CrAu3 (space group Pm-3m) | DFT (PBEsol) | formation energy: 0.10 eV/atom
Sr3BiO6 (space group R-3) | OFR2 | formation energy: -2.06 eV/atom
Ti6CdSn (space group Pmm2) | r2SCAN meta-GGA | formation energy: -0.16 eV/atom
TiPtS4 (space group P-3m1) | SCAN (remark: doubtful: it includes the strain energy of another functional's geometry) | formation energy: -1.03 eV/atom
Cu2Cr3SbS8 (space group R-3m) | r2SCAN meta-GGA | formation energy: -0.79 eV/atom
LaYO3 (space group R-3), R-3 order with 56% unlike pairs | SevenNet-l3i5+D3(BJ) (machine-learned potential) | formation energy: -3.53 eV/atom
NbMn2Fe (space group P4/mmm) | SevenNet-0 (machine-learned potential) | formation energy: -0.03 eV/atom
SrCaIr2In8 (space group Pmm2) | DFT (PBEsol) | formation energy: -0.38 eV/atom
scheelite-type SrMoO4 (space group I41/a) | HSE06 hybrid DFT (remark: doubtful: it includes the strain energy of another functional's geometry) | formation energy: -2.57 eV/atom; vs expt.: formation enthalpy -1561.1 kJ/mol (298 K)
Hf2InP (space group P63/mmc) | DFT (PBEsol) | formation energy: -0.82 eV/atom
CsCl-type ScP | rSCAN | formation energy: -1.07 eV/atom; vs expt.: ScP (Fm-3m): formation enthalpy -343 kJ/mol (298 K, Knudsen effusion at 1767-2209 K)
NbSi2C3 (space group P3m1) | DFT (PBEsol) | formation energy: -0.06 eV/atom
NiAu4 (space group I4/mmm) | DFT (PBEsol) | formation energy: 0.03 eV/atom
HgBe4SSe4 (space group R3m) | r2SCAN meta-GGA | formation energy: -0.75 eV/atom
AsSb (space group C2/m) | rev-vdW-DF2 | formation energy: 0.01 eV/atom
SrWF6 (space group C2/m) | r2SCAN meta-GGA (remark: doubtful: it relaxed to a cell whose proportions differ from the given one's by over 8%) | formation energy: -3.09 eV/atom
FeRh2Te4 (space group P-1) | HSE06 hybrid DFT | formation energy: -0.53 eV/atom
Fe2InSe2 (space group I4/mmm) | PET-OMat-S (machine-learned potential) | formation energy: -0.16 eV/atom
In2S2Te (space group R3m) | optPBE-vdW | formation energy: -0.46 eV/atom
B7N3As2Sb2 (space group R3m) | HSE06 hybrid DFT (remark: doubtful: it includes the strain energy of another functional's geometry) | formation energy: 0.45 eV/atom
Ba3ZnO4 (space group R-3c) | r2SCAN meta-GGA | formation energy: -2.55 eV/atom
AlGaB4 (space group Fddd) | DFT (PBEsol) | formation energy: 0.14 eV/atom
TiMo2S3Se3 (space group Cm) | r2SCAN+D3(BJ) | formation energy: -0.99 eV/atom
TiRuSi (space group P-62m) | HSE06 hybrid DFT (remark: doubtful: it includes the strain energy of another functional's geometry) | formation energy: -0.99 eV/atom
AlB3Sb4 (space group R3m) | OFR2 (remark: doubtful: it includes the strain energy of another functional's geometry) | formation energy: 0.30 eV/atom
Co2NiIn3 (space group P4/mmm) | TM (remark: doubtful: it includes the strain energy of another functional's geometry) | formation energy: -0.04 eV/atom
LuCuSn2 (space group P4/nmm) | PET-OMAD-S (machine-learned potential) | formation energy: -0.46 eV/atom
PbZnS2 (space group I-42d) | r2SCAN meta-GGA | formation energy: -0.67 eV/atom
IrGe (space group Pnma) | DFT (PBEsol) | formation energy: -0.33 eV/atom; vs expt.: formation enthalpy -66.21 kJ/mol (direct synthesis calorimetry)
SrCaGeO4 (space group Cmcm) | HSE06 hybrid DFT (remark: doubtful: it includes the strain energy of another functional's geometry) | formation energy: -2.53 eV/atom
Ti2Fe2In (space group P4/mbm) | DFT-LDA (remark: doubtful: it includes the strain energy of another functional's geometry) | formation energy: -0.18 eV/atom
CdCu2ZnO4 (space group Pmmm) | DFT-LDA (remark: doubtful: it includes the strain energy of another functional's geometry) | formation energy: -0.89 eV/atom